formula, symmetry, system, functional, net magnetic moment [μB per atom], experimental value
hcp Co, P63/mmc, "+2% biaxial strain in the (0001) plane, other dimensions held", PBEsol, 1.60, unstrained Co (P63/mmc): saturation moment per atom = 1.716 μB (saturation value at 0 K)
Cr2I2ClBr3, -, isolated sheet, PBEsol+U, 0.75, -
LaScCr2O6, R3, at 5 GPa, LDA+U, 0.00, -
PdCo, R-3m, -, r2SCAN+rVV10, 1.14, "PdCo (alloy, Fm-3m): saturation moment per atom = 1.165 μB (magnetic induction)"
CuMnSb, "I-4m2, #119", "ε_[001] = +2%, uniaxial", rSCAN, 0.00, -
rutile-type vanadium difluoride, -, (001)-plane biaxial strain: -0.5%, PBE+U, 1.00, -
Zr3Co8Al, "R3m, #160", -, PBE, 0.43, -
MnCoS, "F-43m, #216", -, PBE, 1.33, -